Calculated properties

We ran DD-RSH-CAM with spin-orbit coupling on lanthanum copper oxyselenide (LaCuOSe) (P4/nmm, tetragonal) (r2SCAN-optimized structure) and found that its calculated smallest direct gap is 3.19 eV. Experimentally, it has a band gap of 2.8 eV (ZrCuSiAs type). We ran OFR2 on rock salt ytterbium(II) selenide (Fm-3m, cubic) and found that its polycrystalline shear modulus G is 46.2 GPa, its polycrystalline Young's modulus E is 110 GPa, its isotropic Poisson ratio ν is 0.186, its elastic stiffness constant C11 is 160 GPa, its elastic stiffness constant C12 is 7.1 GPa and its elastic stiffness constant C13 is 7.1 GPa. We ran HSE06+D3 on corundum-type Mg4Ta2O9 (P-3c1) and found that its calculated smallest direct gap is 6.05 eV. When antifluorite Mg2Sn (Fm-3m) is calculated with PBE0, the bulk elastic modulus is 46 GPa. In the lab, Mg2Sn (Fm-3m) shows a bulk modulus of 41.66 GPa (298 K, adiabatic). When L12 CrPt3 (Pm-3m, cubic) is calculated with optB86b-vdW, the cell volume per atom is 14.7 Å^3/atom. In experiments on it, the volume is 14.52 Å³/atom (diffraction). We ran vdW-DF2 on CInTi2 MAX phase and found that its polycrystalline shear modulus G is 81.7 GPa, its polycrystalline Young's modulus E is 196 GPa, its isotropic Poisson ratio ν is 0.200, its elastic stiffness constant C11 is 242 GPa, its elastic stiffness constant C12 is 56.6 GPa and its elastic stiffness constant C13 is 44.8 GPa. We ran LAK on sodium iodide (NaI) (Fm-3m, cubic) and found that its longitudinal wave velocity vl is 3.05 km/s, its transverse sound velocity vt is 1.74 km/s and its TD is 177 K. When it is measured, the longitudinal speed of sound is 2.72 km/s (298 K), the transverse speed of sound is 1.518 km/s (NaCl structure, polycrystal, derived from elastic constants and density, VRH average) and the Debye temperature is 157 K (from elastic constants). When Co4Nb2O9 (cobalt niobium oxide) (P-3c1, trigonal) is calculated with r2SCAN+D3 (remark: D3 may have made this false), the formation enthalpy is -1.96 eV/atom. When bixbyite lutetium sesquioxide is calculated with vdW-DF3-opt2, the formation enthalpy is -3.75 eV/atom. In the lab, Lu2O3 (Ia-3) shows a formation enthalpy of -452.8 kcal/mol (298 K, combustion calorimetry). We ran r2SCAN+rVV10 on AsCV2 MAX phase and found that its formation enthalpy is -0.65 eV/atom. We ran BEEF-vdW on Ca4Al6WO16 (calcium aluminum tungsten oxide) (I-43m, cubic) and found that its polycrystalline shear modulus G is 35.6 GPa, its polycrystalline Young's modulus E is 93.0 GPa, its isotropic Poisson ratio ν is 0.307, its elastic stiffness constant C11 is 107 GPa, its elastic stiffness constant C12 is 67.2 GPa and its elastic stiffness constant C13 is 67.2 GPa. We ran revTPSS on A15 triniobium germanide and found that its formation enthalpy is -0.37 eV/atom. We ran r2SCAN0 on zirconium orthogermanate (ZrGeO4) (I4_1/a, tetragonal) and found that its calculated E_gap is 7.12 eV. When CsCl-type AuTm (Pm-3m, cubic) is calculated with r2SCAN+rVV10, the cell volume per atom is 21.5 Å^3/atom. Experimentally, AuTm (Pm-3m) has a volume of 21.73 Å³/atom (diffraction). We ran BLYP on iron(II) orthogermanate (Fe2GeO4) (Fd-3m, cubic) and found that its unit-cell edge length a is 8.543 Å. In experiments on it, a = 8.411 Å (spinel). When orthorhombic palladium monogermanide is calculated with AM05, the cell volume per atom is 15.7 Å^3/atom. In experiments on it, the volume is 15.75 Å³/atom (diffraction). When cotunnite-type barium dihydride is calculated with BEEF-vdW, the formation enthalpy is -0.55 eV/atom. In the lab, BaH2 (Pnma) shows a formation enthalpy of -190.1 kJ/mol, or -0.6567 eV/atom (298.15 K, direct hydrogenation calorimetry of Ba). We ran r2SCAN+rVV10 on SiS2-type beryllium dichloride and found that its energy required to separate the solid into free neutral atoms is 3.86 eV/atom. In the lab, BeCl2 (phase not stated) shows a cohesive energy of 3.742 eV per atom. When rock salt potassium bromide (Fm-3m, cubic) is calculated with PBE, the static relative permittivity is 5.7. Experimentally, KBr (Fm-3m) has a static permittivity of 4.9 (B1, at 100 Hz to 10 GHz). When CaMg2Bi2 (P-3m1) is calculated with r2SCAN0, the formation enthalpy is -0.80 eV/atom. When chalcopyrite cadmium germanium diphosphide (I-42d, tetragonal) is calculated with PBE0, the static relative permittivity is 11.8. Measurements on it find a static permittivity of 12.02 (chalcopyrite). We ran revPBE+D3 on β-K2SO4-type thallous selenate (remark: D3 may have made this false) and found that its cell volume per atom is 21.0 Å^3/atom. In the lab, it shows a volume of 18.91 Å³/atom (diffraction). When half-Heusler ErPdSb is calculated with r2SCAN, the polycrystalline shear modulus G is 49.9 GPa, the polycrystalline Young's modulus E is 128 GPa, the isotropic Poisson ratio ν is 0.287, the elastic stiffness constant C11 is 159 GPa, the elastic stiffness constant C12 is 70.9 GPa and the elastic stiffness constant C13 is 70.9 GPa. Experiment gives it a Young's modulus of 123 GPa (half-Heusler, polycrystal, PEM). When lithium fluoride (LiF) is calculated with LAK, the TO phonon frequency at Γ is 327 cm⁻¹. Experiment gives it a zone-centre TO phonon of 306 cm⁻¹ (295 K, main oscillator of two-oscillator fit, infrared reflectivity oscillator fit). We ran MACE-MPA-0 (a learned potential that was trained on PBE), at its own relaxed structure and not DFT's on zinc blende boron monophosphide and found that its formation enthalpy is -0.41 eV/atom. In the lab, BP (F-43m) shows a formation enthalpy of -27.6 kcal/mol (cubic, 298 K). We ran PBE0 on monoclinic NaSbS2 (C2/c) (on the r2SCAN structure) and found that its calculated smallest direct gap is 2.21 eV. Experimentally, NaSbS2 (alloy, Fm-3m) has a smallest direct gap of 2.0 eV (film, optical absorption). When hexagonal close-packed osmium is calculated with MS2, the bulk elastic modulus is 448 GPa. Experiment gives Os (P63/mmc) a bulk modulus of 405.2 GPa (300 K). We ran PBEsol, at 300 K with vibrations, on the crystal relaxed again in that on schreibersite (triiron phosphide) and found that its cell volume per atom is 10.8 Å^3/atom. We ran r2SCANh on the Co-Ga compound CoGa3 (P4_2/mnm, tetragonal) and found that its unit-cell edge length a is 6.163 Å and its cell parameter along the c axis is 6.361 Å. Measurements on CoGa3 (P42/mnm) find a = 6.26, c = 6.48 Å (CoGa3 type, tP16). When ordered Ba0.9Sr0.1TiO3 (P4, tetragonal) is calculated with PBE, the unit-cell edge length a is 8.897 Å and the cell parameter along the c axis is 8.367 Å. We ran DD-RSH-CAM with spin-orbit coupling on BiO12P3Pb3 (Cc, monoclinic) (r2SCAN-optimized structure) and found that its calculated E_gap is 5.55 eV. When GeS3Sn (P2_1/c, monoclinic) (at the r2SCAN+rVV10 geometry) is calculated with evGW0, the calculated smallest direct gap is 2.82 eV. In the lab, it shows a band gap of 2.23 eV.